compound, space group, system, measured, theory, remark, result
orthorhombic Cs3Cu2I5, "Pnma, #62", -, volume = 42.57 Å³/atom (diffraction), PBE+D3, -, average volume per atom 41.7 Å³/atom
orthorhombic palladium(II) iodate, "Pbca, #61", using the r2SCAN-rVV10 relaxed structure, -, "G0W0 from r2SCAN, plus r2SCAN's shift by spin-orbit coupling", -, calculated electronic band gap 2.75 eV
O'3-sodium nickel dioxide, -, -, -, PBE0, -, formation energy from the elements -1.36 eV/atom
rock-salt lanthanum monoselenide, "Fm-3m, #225", -, volume = 27.60 Å³/atom (diffraction), r2SCAN+D3, -, average volume per atom 28.0 Å³/atom
schreibersite (triiron phosphide), -, -, -, PBE+U, -, shear modulus (isotropic average) 40.0 GPa; E_iso 104 GPa; Poisson's ratio (polycrystalline average) 0.300; stiffness matrix element C11 120 GPa; stiffness matrix element C12 59.1 GPa; stiffness matrix element C13 57.1 GPa
hydroxyl topaz (Al2SiO4(OH)2), "Pnma, #62", -, -, DFT-PBE, -, formation energy from the elements -2.37 eV/atom
Heusler Pd2TiSn, Fm-3m, -, -, revPBE, -, average volume per atom 17.2 Å³/atom
orthorhombic GdNi, "Cmcm, #63", -, volume = 20.66 Å³/atom (diffraction), LAK, -, average volume per atom 21.8 Å³/atom
scheelite calcium wolframate, -, -, "shear modulus = 37.41 GPa (tetragonal, 293 K, Hill average of single-crystal elastic constants), Young's modulus = 96 GPa, Poisson's ratio = 0.31 (tetragonal, 293 K, Hill average of measured adiabatic single-crystal elastic constants), C11 = 143.87 GPa (single crystal), C12 = 55.4 GPa (single crystal, 293 K), C13 = 50.4 GPa (single crystal, 293 K)", DFT-PBE, -, shear modulus (isotropic average) 32.3 GPa; E_iso 84.4 GPa; Poisson's ratio (polycrystalline average) 0.305; stiffness matrix element C11 129 GPa; stiffness matrix element C12 51.6 GPa; stiffness matrix element C13 44.3 GPa
rhombohedral elemental bismuth, "R-3m, #166", -, bulk modulus = 32 GPa (298 K), "r2SCAN+rVV10, Reuss's bound, as under hydrostatic pressure", -, bulk modulus K 32 GPa
tetradymite-type Sb2Te2Se, -, -, "a = 4.178, c = 29.896 Å (rhombohedral tetradymite, 300 K, hexagonal setting, powder XRD)", rVV10, -, a-axis lattice constant 4.302 Å; lattice parameter c 30.469 Å
Mn3O4, I41/amd, -, saturation moment per atom = 0.264 μB (body-centred tetragonal), rev-vdW-DF2, in its own antiferromagnetic order, net magnetic moment μ 0.00 μB per atom
orthorhombic chromium monoarsenide, -, -, -, RPBE, -, shear modulus (isotropic average) 60.4 GPa; E_iso 143 GPa; Poisson's ratio (polycrystalline average) 0.184; stiffness matrix element C11 136 GPa; stiffness matrix element C12 50.2 GPa; stiffness matrix element C13 45.5 GPa
cubic BaF2, Fm-3m, -, "shear modulus = 25.16 GPa (fluorite, single crystal, 295 K, Hill average of single-crystal constants, ultrasonic pulse), Young's modulus = 65.6 GPa, Poisson's ratio = 0.3, C11 = 90 GPa (300 K), C12 = 41.8 GPa (single crystal, 298 K)", BLYP, -, shear modulus (isotropic average) 23.3 GPa; E_iso 60.7 GPa; Poisson's ratio (polycrystalline average) 0.301; stiffness matrix element C11 83.9 GPa; stiffness matrix element C12 34.4 GPa; stiffness matrix element C13 34.4 GPa
sillenite-type Bi12GeO20, -, -, -, DFT-r2SCAN, -, high-frequency relative permittivity 5.68
ilmenite-type nickel titanium trioxide, -, -, -, HSEsol, -, calculated smallest direct gap 4.24 eV
bismuthinite (bismuth sulphide), "Pnma, #62", using the r2SCAN-rVV10 relaxed structure, band gap = 1.3 eV (orthorhombic), DD-RSH-CAM with spin-orbit coupling, -, calculated electronic band gap 1.49 eV
beta-CdP2, P43212, -, -, PBE0, -, static relative permittivity 9.7
hcp elemental cadmium, "P63/mmc, #194", -, volume = 21.59 Å³/atom (diffraction), revPBE, -, average volume per atom 23.9 Å³/atom
monoclinic PbCu2O2, "C2/c, #15", -, -, DFT-r2SCAN, -, energy required to separate the solid into free neutral atoms 4.03 eV/atom
α-spodumene (LiAlSi2O6), -, -, "bulk modulus = 147.7 GPa (single crystal, single-crystal X-ray P-V data to 3.19 GPa)", DFT-PBE, -, bulk modulus K 130 GPa
Heusler Rh2MnSn, "Fm-3m, #225", -, volume = 15.20 Å³/atom (diffraction), DFT-r2SCAN, -, average volume per atom 15.3 Å³/atom
orthorhombic disilver tungstate, "Pnn2, #34", -, -, PBE+D3, -, average volume per atom 13.5 Å³/atom
chalcopyrite copper thiogallate, -, -, "a = 5.35, c = 10.46 Å (chalcopyrite, 298 K)", vdW-DF2, -, a-axis lattice constant 5.536 Å; lattice parameter c 10.921 Å
rock-salt EuTe, Fm-3m, -, "optical gap = 2.0 eV (NaCl structure, 300 K, absorption edge, optical absorption)", PBE0, -, calculated electronic band gap 2.19 eV
chalcopyrite magnesium silicon diphosphide, -, -, a = 5.721 Å, DFT-r2SCAN, -, a-axis lattice constant 5.714 Å; lattice parameter c 10.192 Å
otavite (cadmium(II) carbonate), "R-3c, #167", -, formation enthalpy = -750.6 kJ/mol, DFT (LDA), -, formation energy from the elements -1.61 eV/atom
orthorhombic bismuth selenide iodide, "Pnma, #62", -, "BiSeI (Pnma): smallest direct gap = 1.39 eV (film, room-temperature photoluminescence peak)", HSE06+D3, -, calculated smallest direct gap 2.17 eV
rock-salt MgS, Fm-3m, -, zone-centre LO phonon = 430 cm⁻¹ (NaCl type), DFT-HSE06, -, maximum Gamma-point phonon wavenumber with the LO-TO correction 407 1/cm; ν_LO(Γ) 407 1/cm
TiAl3-type VPt3, -, -, "VPt3 (phase not stated): ordered moment = 1 μB (for V, 1.7 K, atomically ordered)", B3LYP, -, spin magnetic moment of V 1.90 Bohr magnetons; spin magnetic moment of Pt 0.27 Bohr magnetons
rock-salt titanium(III) nitride, "Fm-3m, #225", -, "shear modulus = 173 GPa (Brillouin scattering), Young's modulus = 450 GPa (298 K), Poisson's ratio = 0.222 (ceramic, hot isostatically pressed at 180 MPa, about 99.3% dense, vibrating discs), C11 = 625 GPa (cubic), C12 = 171 GPa (cubic)", DFT-r2SCAN, -, shear modulus (isotropic average) 202 GPa; E_iso 495 GPa; Poisson's ratio (polycrystalline average) 0.223; stiffness matrix element C11 621 GPa; stiffness matrix element C12 136 GPa; stiffness matrix element C13 136 GPa
trirutile-type nickel tantalate, -, -, -, revPBE, -, formation energy from the elements -2.21 eV/atom